Computed values

Calculations on the CuGa2AsSe2(0 1 0) surface [Cmc21, #36] (t_film = 10.3 Å) with r2SCAN yield an electron affinity χ of 3.91 eV. With PET-OMat-S+D3(BJ) (machine-learned potential), we obtain for Sr2Sc2Ag2TeSe5 [Cm, #8] a G_VRH of 27.38 GPa, an E_VRH of 69.85 GPa, a highest Γ-point phonon frequency of the simulation cell of 231.3 1/cm, a ΔE_mix vs. Cmcm SrScAgTe3 and Cmcm SrScAgSe3 of 0.107 meV per atom, a Poisson's ratio (Hill) of 0.276 and a polycrystalline longitudinal sound velocity of 3.904 km/s. With r2SCAN, we obtain for K4InBrCl4 [Cm, #8] an E_f of -1.93 eV atom⁻¹. With MACE-MPA-0 (machine-learned potential), we obtain for a C dopant on a P site (C_P) in Ga3Al3N4P2 [P-4m2, #115] (on 1 of 8 sublattice sites) a substitution energy E_sub of 0.98 eV. Calculations on In5Ga2P5As2 [Imm2, #44] with r2SCAN yield an a of 4.115 Å, a length of lattice vector b of 4.122 Å and a unit cell dimension c of 41.02 Å. Calculations on Hg2MgZnSe4 [I-4] with r2SCAN yield a G_VRH of 17.76 GPa, an E_VRH of 47.95 GPa, a highest Γ-point phonon frequency of the simulation cell of 289.8 1/cm, a ΔE_mix vs. I-42d HgZnSe2 and I-42d HgMgSe2 of 2.744 meV per atom, a Poisson's ratio (Hill) of 0.350 and a polycrystalline longitudinal sound velocity of 3.513 km/s. With PBEsol, we obtain for a Mg dopant on a vanadium site (Mg_V) in palmierite-type Sr3V2O8 (on 1 of 4 sublattice sites) a calculated largest E_g near the Fermi energy of 2.407 eV. As measured, undoped Sr3V2O8 (R-3m) has a band gap of 3.45 eV (powder, 295 K, UV-visible diffuse reflectance). Calculations on a freestanding sheet of Hf2TaSe3Te3 [Cm, #8] (number of layers: 2) with r2SCAN+D3(BJ) yield a calculated band-gap energy of 0.00 eV. Calculations on CsCdTlCl6 [P312, #149] with mTASK yield a calculated largest E_g near the Fermi energy of 3.595 eV and a calculated highest occupied to lowest unoccupied eigenvalue gap of 3.595 eV. Calculations on the (10-10) surface of Sc3Ga4Ge2 [P-62m] (11.9 Å film) with HSE12 yield a calculated band-gap energy of 0.00 eV. With PBEsol, we obtain for the AuO(1 1 0) surface [P21/c, #14] (t_film = 10.9 Å) a surface energy per unit area of 1.02 J/m². With r2SCAN, we obtain for Nb2Mo [I4/mmm, #139] an average volume per atom of 17.1 Å^3/atom. Calculations on neutral interstitial Cl (Cl_i) in Cs2ThCl6 [P-3m1, #164] (27 atoms/cell) with r2SCAN yield a net spin magnetization integrated over the cell of 1 μ_B and a maximum spin magnetic moment on a single atom of 0.352 μ_B. Calculations on a neutral Co-site vacancy (V_Co) (site 2 of 2) in TaCo6Al [P-6m2, #187] (24-site supercell, all Δμ = 0 relative to the elemental phases) with r2SCAN yield a defect formation energy of 1.10 eV. Calculations on the YRh4Ge2(0 0 1) surface [P42/mnm, #136] (t_film = 5.8 Å) with PBEsol yield a density of states N(E) averaged over approximately E_F ± 0.2 eV of 1.014 states/eV per atom. With WC, we obtain for a (001) slab of ZrO2 (thickness ≈ 8 Å) an electron affinity χ of 3.21 eV.